Crystal & Symmetry & Case & Method & Cell volume per atom [Å³/atom] & experiment \\
\hline
Ga5AlAs4Sb2 & P3m1 & +2.4% biaxial strain in the (0001) plane & r²SCAN & 25.8 & - \\
In3P2Sb & P31m & - & PET-OMAD-S (machine-learned potential) & 28.2 & - \\
Y2Mo2O7 & Fd-3m & - & PET-OMat-S (machine-learned potential) & 12.7 & volume = 12.17 Å³/atom (diffraction) \\
rhombohedral CaAu$_4$Sb$_2$ & No. 166 & - & PET-MAD-S 1.6 (machine-learned potential) & 22.7 & - \\
hexagonal TeS$_2$ (tellurium disulfide) & No. 194 & - & HSE06+D3(BJ) & 23.1 & - \\
orthorhombic La$_2$BiTe & No. 59 & - & PET-OMat-S (machine-learned potential) & 35.5 & - \\
Ta2Se3 & P21/m & -1.5% biaxial strain in the (100) plane & GGA-PBEsol & 19.0 & - \\
SrAg4Zn & P-6m2 & +1% biaxial strain in the (0001) plane & DFT-LDA & 19.8 & - \\
LaYO2Te & I4mm & -2.4% biaxial strain in the (001) plane & r²SCAN & 20.1 & - \\
anti-rutile dititanium nitride & - & - & r2SCAN+D3(BJ) & 12.1 & volume = 12.37 Å³/atom (diffraction) \\
tetragonal MnSn$_2$ (manganese distannide) & No. 140 & - & r²SCAN & 21.5 & volume = 19.94 Å³/atom (157 K, diffraction) \\
monoclinic C$_{13}$H$_{10}$N$_4$Se$_5$ & No. 5 & - & rVV10 & 12.6 & - \\